1. Hf3Ge3N8 (space group R3): PBEsol ΔHf -0.79 eV per atom
2. PdCoNi6 (space group P4/mmm, No. 123): PW91 (remark: doubtful: it includes the strain energy of another functional's geometry) ΔHf 0.03 eV per atom
3. Rb2GdAgI6 (space group Fm-3m, No. 225): PBE+U ΔHf -1.41 eV per atom
4. SnGeSiN4 (space group Pm): PBE+D3(BJ) (remark: doubtful: it includes the strain energy of another functional's geometry) ΔHf -0.30 eV per atom
5. BaPbTi2O6 (space group P4/mmm, No. 123): RPBE ΔHf -2.64 eV per atom
6. NdV4Mn3O12 (space group C2/m, No. 12): PBE+U ΔHf -2.53 eV per atom
7. Cu2NiSn (space group Pm, No. 6): MACE-MPA-0 (machine-learned potential) ΔHf -0.06 eV per atom; vs observed: Cu2NiSn (alloy, Fm-3m): formation enthalpy = -56.39 kJ/mol, or -0.1461 eV/atom (298 K, tin solution drop calorimetry)
8. Fe2PtNi (space group P3m1, No. 156): PW91 (remark: doubtful: it includes the strain energy of another functional's geometry) ΔHf 0.02 eV per atom
9. ScAlN2 (space group R-3m, No. 166): r2SCAN (remark: doubtful: it includes the strain energy of another functional's geometry) ΔHf -1.71 eV per atom
10. Al2AsSb (space group R3m, No. 160): MS2 (remark: doubtful: it includes the strain energy of another functional's geometry) ΔHf -0.37 eV per atom
11. Cs2Pb2Cl3I3 (space group P-4m2, No. 115): PBE+D3(BJ) ΔHf -1.44 eV per atom
12. TaNbSi2C4 (space group P3m1), P3m1 order with 20% unlike pairs: PBEsol ΔHf 0.04 eV per atom
13. RuNiGe2 (space group P4/mmm, No. 123): PBEsol ΔHf -0.19 eV per atom
14. Si6C5Ge (space group P3m1, No. 156): rev-vdW-DF2 ΔHf -0.07 eV per atom
15. MgZn6O7 (space group Imm2): PBE ΔHf -1.61 eV per atom
16. In2AlAs2Sb (space group Imm2, No. 44): PET-OMAD-S (machine-learned potential) ΔHf -0.18 eV per atom
17. HgMn2O4 (space group Fddd, No. 70): PBE+U ΔHf -1.61 eV per atom
18. CdInGaS4 (space group P222, No. 16): MACE-MPA-0 (machine-learned potential) ΔHf -0.63 eV per atom
19. MoAl (space group R-3m, No. 166): PET-MAD-S 1.6 (machine-learned potential) ΔHf 0.02 eV per atom
20. MnFe3Pd4 (space group I4/mmm, No. 139): PET-OMat-S (machine-learned potential) ΔHf -0.07 eV per atom
21. Cd2HgSTe2 (space group P3m1, No. 156): PBE ΔHf -0.37 eV per atom
22. KFe4Sb12 (space group Im-3, No. 204): PBE ΔHf -0.09 eV per atom
23. ScNbO4 (space group P21): PBE (remark: doubtful: it includes the strain energy of another functional's geometry) ΔHf -3.03 eV per atom
24. InCuO (space group Cmme, No. 67): PBE+D3 (remark: doubtful: it includes the strain energy of another functional's geometry) ΔHf -0.42 eV per atom
25. W2SeO9 (space group P4/mmm, No. 123): LDA (remark: doubtful: it includes the strain energy of another functional's geometry) ΔHf -1.73 eV per atom
26. In2Ga2As3Sb (space group Pm, No. 6): PBEsol ΔHf -0.18 eV per atom
27. Ge5Si3 (space group P3m1, No. 156): r2SCAN ΔHf 0.02 eV per atom
28. Ti3PtSi4 (space group Pm, No. 6): PET-OMAD-S (machine-learned potential) ΔHf -0.68 eV per atom
29. TiV4Si3 (space group I4/mcm, No. 140): PBE ΔHf -0.56 eV per atom
30. HfZr2VO8 (space group Pmm2, No. 25): PBE ΔHf -3.07 eV per atom
31. HfZr2TiO8 (space group P-4m2, No. 115): MACE-MPA-0+D3(BJ) (machine-learned potential) ΔHf -3.46 eV per atom
32. MnRu6Al (space group P4/mmm, No. 123): PET-OMat-S (machine-learned potential) ΔHf 0.01 eV per atom